First-principles data

compound & space group & system & method & result & measured \\
\hline
ScYAl2N4 & P4mm & - & SevenNet-l3i5+D3(BJ) (machine-learned potential) & formation energy -1.46 eV per atom & - \\
ZnO & No. 216 & -4.5% uniaxial strain along [111] & SCAN & energy relative to the unstrained cell 13.49 meV/atom; uniaxial stress, positive in tension -7.361 GPa & - \\
α-Zr & No. 194 & - & DFT (PBEsol) & lattice constant a 3.181 Å; lattice constant c 5.124 Å; density 6.745 g/cm³; mean distance to the nearest neighbour 3.152 Å & a = 3.231, c = 5.148 Å, density = 6.5 g/cm³ (α) \\
rhombohedral Al$_{4}$C$_{3}$ & - & at 12 GPa & DFT (PBEsol) & lattice constant a 3.269 Å; lattice constant c 24.43 Å; density 3.173 g/cm³; mean distance to the nearest neighbour 1.925 Å; shortest distance from Al to its first shell of neighbours 1.881 Å; longest distance from Al to its first shell of neighbours 2.122 Å & Al4C3 (R-3m) at ambient pressure: density = 2.99 g/cm³ (theoretical density); Al4C3 (rhombohedral, R-3m) at ambient pressure: a = 3.325, c = 24.94 Å \\
MgSiS$_{3}$ & No. 148 & - & mBJ & hole mass (harmonic mean over directions) 0.806 m_e & - \\
Mg3Sb2 & P-3m1 & at 1 GPa & DFT (PBEsol) & lattice constant a 4.525 Å; lattice constant c 7.125 Å; density 4.158 g/cm³; mean distance to the nearest neighbour 2.859 Å; shortest distance from Mg to its first shell of neighbours 2.810 Å; longest distance from Mg to its first shell of neighbours 3.222 Å & Mg3Sb2 (La2O3 type, P-3m1) at ambient pressure: a = 4.582, c = 7.243 Å (alpha form); Mg3Sb2 (P-3m1) at ambient pressure: density = 4.09 g/cm³ \\
CsCl-type YZn & - & -2% biaxial strain in the (001) plane & AM05 & density of states within about 0.2 eV of the Fermi level 1.119 states/eV per atom; mean Fermi velocity 2.870 10⁵ m/s; energy relative to the unstrained cell 5.790 meV/atom; mean in-plane stress, positive in tension -1.864 GPa & - \\
Ti$_{2}$MoAl$_{5}$ & No. 123 & - & DFT (r2SCAN) & formation energy -0.37 eV per atom & - \\
RuIrSi$_{2}$ & No. 123 & - & DFT (PBEsol) & density of states within about 0.2 eV of the Fermi level 0.663 states/eV per atom; mean Fermi velocity 3.464 10⁵ m/s & - \\
BeTe & F-43m & - & PBE+D3(BJ) & volume 21.8 Å³ per atom & - \\
YScAlN3 & P3m1 & - & PET-OMAD-S (machine-learned potential) & elastic constant C44 115.8 GPa; Poisson's ratio (Hill average) 0.251; longitudinal speed of sound in a polycrystal 8.387 km/s; transverse speed of sound in a polycrystal 4.834 km/s; elastic Debye temperature 714.0 K & - \\
AgCuAl$_{2}$ & No. 156 & - & optB88-vdW & mean Fermi velocity 8.885 10⁵ m/s & - \\